formula	space group	system	functional	remark	result	expt.
MnP-type palladium monosilicide	Pnma	(100) facet, t_film = 8.4 Å	PBE	-	workfunction 4.80 eV	-
CdHgAsI	R3m	(11-20) facet, t_film = 6.7 Å	MACE-MPA-0 (machine-learned potential)	-	specific surface energy 0.06 J/m^2	-
MgZn3O4	P3m1	neutral Va_O center (site 4 of 4), 32-atom host supercell	PBE0	-	theoretical width of the largest electronic gap close to EF 3.672 eV; theoretical ε(lowest unoccupied) − ε(highest occupied) 3.672 eV	Mg0.25Zn0.75O (alloy, wurtzite, P63mc): band gap = 3.8 eV (film, 300 K, optical absorption)
Ag5Cl3Br2	Immm	-	PBE	doubtful	harmonic average of the effective mass of holes over crystal directions 0.608 m_e	-